First-principles data

With DFT (LDA), we obtain for LiSi2N3 in No. 36 a ΔH_f of -1.7 eV per atom.
With PBE+U, we obtain for CrTaO4 in No. 31 (alternating spin-up and spin-down (001) planes) a largest single-site spin moment (m_max) of 2.889 Bohr magnetons.
With DFT-PBE, we obtain for Sr2ZrTiO6 in Amm2 (started as Cm) a calculated band gap E_g of 2.9 eV.
Calculations on Mg2SnSiN4 in I-4 (-1.5% biaxial strain in the (100) plane) with DFT-PBEsol yield a cell volume per atom of 12 A^3/atom.
Calculations on Al7P4As3 in No. 8 with DFT-PBEsol (remark: doubtful) yield a CBM effective mass of 0.31 m_e.
With DFT (LDA), we obtain for InScZnO4 in R3m (-1% uniaxial strain along [11-20]) a CBM effective mass of 0.27 m_e.
With DFT (LDA), we obtain for Mn3Fe3Sn2 in No. 187 a magnetic moment per atom of 1.7 μB/atom.
Calculations on HfZrTi2O8 in C222 (-2% uniaxial strain along [010]) with DFT-PBEsol yield a d_max from O to its first coordination shell of 2.142 Å and an average Poisson strain of 0.615 %.
Calculations on InGa3TeSe3 in P3m1 with PBE0 yield a calculated band gap E_g of 1.8 eV.
With DFT-r2SCAN, we obtain for B2 LuAu in Pm-3m (+1% biaxial strain in the (001) plane) a near-Fermi-level density of states (DOS, window half-width ≈ 0.2 eV) of 0.462 states/eV per atom, a mean magnitude of the group velocity on the Fermi surface of 7.738 10⁵ m/s and a mean in-plane stress σ_∥ (positive = tensile) of 0.882 GPa.
Calculations on SrPbAl4Te8 in P422 with DFT-PBE yield a CBM effective mass of 0.27 m_e.
Calculations on WP2 in No. 36 (+1.2% axial strain in the [100] direction) with DFT (LDA) yield a d_max from W to its first coordination shell of 2.479 Å and an average Poisson strain of -0.274 %.
With DFT-PBE, we obtain for Al2PBi in R3m a ρ of 4.609 g cm⁻³, a mean nearest-neighbour distance of 2.492 Å, a unit-cell parameter a of 4.201 Å, a length of lattice vector c of 20.79 Å and a ⟨d⟩ from the Bi site to its 4 NNs of 2.692 Å.
Calculations on Hf2PtNiSn2 in No. 160 (ε_biax = +1.5% in the (0001) plane) with GW (G0W0@PBE) yield a calculated minimum direct energy gap of 1.403 eV.
With SevenNet-l3i5 (machine-learned potential), we obtain for LiCd2Al2 in No. 129 a ΔH_f of 0.0 eV per atom.
With DFT (LDA), we obtain for an isolated sheet of NiSnO2Cl2 (+1.5% uniaxial strain along the shortest lattice vector, other dimensions fixed) a largest single-site spin moment (m_max) of 1.464 Bohr magnetons and a strain energy per atom of 1.670 meV atom⁻¹.
With AM05, we obtain for Fe5B2Si in I4/mcm a near-Fermi-level density of states (DOS, window half-width ≈ 0.4 eV) of 0.898 states/eV per atom, a spin polarization near E_F of -42.03 % and a largest single-site spin moment (m_max) of 2.068 Bohr magnetons.
With SevenNet-l3i5 (machine-learned potential), we obtain for ordered Cd0.25Zn0.75Se in No. 38 a ΔH_f of -0.6 eV per atom.
Calculations on rutile RuO2 (+1% axial strain in the [001] direction) with PET-MAD-S 1.6 (machine-learned potential) (remark: without LO-TO splitting) yield a top zone-centre optical mode of 703 cm^-1. Experimentally, unstrained RuO2 (rutile, P42/mnm) has a highest zone-centre phonon of 715 cm⁻¹ (B2g, highest of Raman-active modes only, Raman scattering).
With HSE06@PBE, we obtain for rh-In2O3 a calculated band gap E_g of 2.7 eV. Experimentally, it has a band gap of 3.0 eV (corundum type, approximate).
Calculations on HfGeO4 in Cmmm (+1.8% shear strain between [001] and [100]) with HSEsol yield a calculated minimum direct energy gap of 3.194 eV.
Calculations on SrAl2PbO6 in R32 with DFT-PBE yield a ΔH_f of -2.3 eV per atom.
Calculations on MgAg2In in No. 225 with DFT-PBEsol yield a cell volume per atom of 18 A^3/atom.
Calculations on BaZrNi10 in P6/mmm (+2% biaxial strain in the (0001) plane) with DFT-PBEsol yield a near-Fermi-level density of states (DOS, window half-width ≈ 0.4 eV) of 1.247 states/eV per atom, a spin polarization near E_F of -36.29 % and a largest single-site spin moment (m_max) of 0.383 Bohr magnetons.
Calculations on NbS2 in No. 164 (ε_biax = +2% in the (0001) plane) with PBE+D3(BJ) yield a strain component in the direction normal to (0001) of -0.766 %.
With DFT-PBEsol, we obtain for La2MnSb4 in P-4m2 (+1.8% shear strain between [100] and [001]) a magnetic moment per atom of 0.0 μB/atom.
With DFT-PBE, we obtain for CsMgI3 in No. 194 a ρ of 4.088 g cm⁻³, a mean nearest-neighbour distance of 3.196 Å, a unit-cell parameter a of 8.413 Å, a length of lattice vector c of 7.130 Å and a ⟨d⟩ from the Mg site to its 6 NNs of 2.943 Å.
With rigid-ion Morse (force field), we obtain for ordered Mg0.6Zn0.4O in No. 12 (ε_biax = +1.6% in the (001) plane) a cell volume per atom of 10 A^3/atom.
Calculations on Na2H2OTe in No. 6 with DFT (LDA) yield a cell volume per atom of 17 A^3/atom.
With HSE06@PBE, we obtain for CdSnO3 in Pnma a calculated band gap E_g of 2.5 eV. As measured, it has a band gap of 3.0 eV (powder).
Calculations on Sc2GaN3 in No. 139 with DFT-PBEsol yield a ρ of 5.210 g cm⁻³, a mean nearest-neighbour distance of 2.153 Å, a unit-cell parameter a of 3.126 Å, a length of lattice vector c of 13.15 Å and a ⟨d⟩ from the Ga site to its 6 NNs of 2.193 Å.
Calculations on ordered PbTi0.5Zr0.5O3 in No. 107 with DFT-PBEsol yield a calculated band gap E_g of 2.2 eV.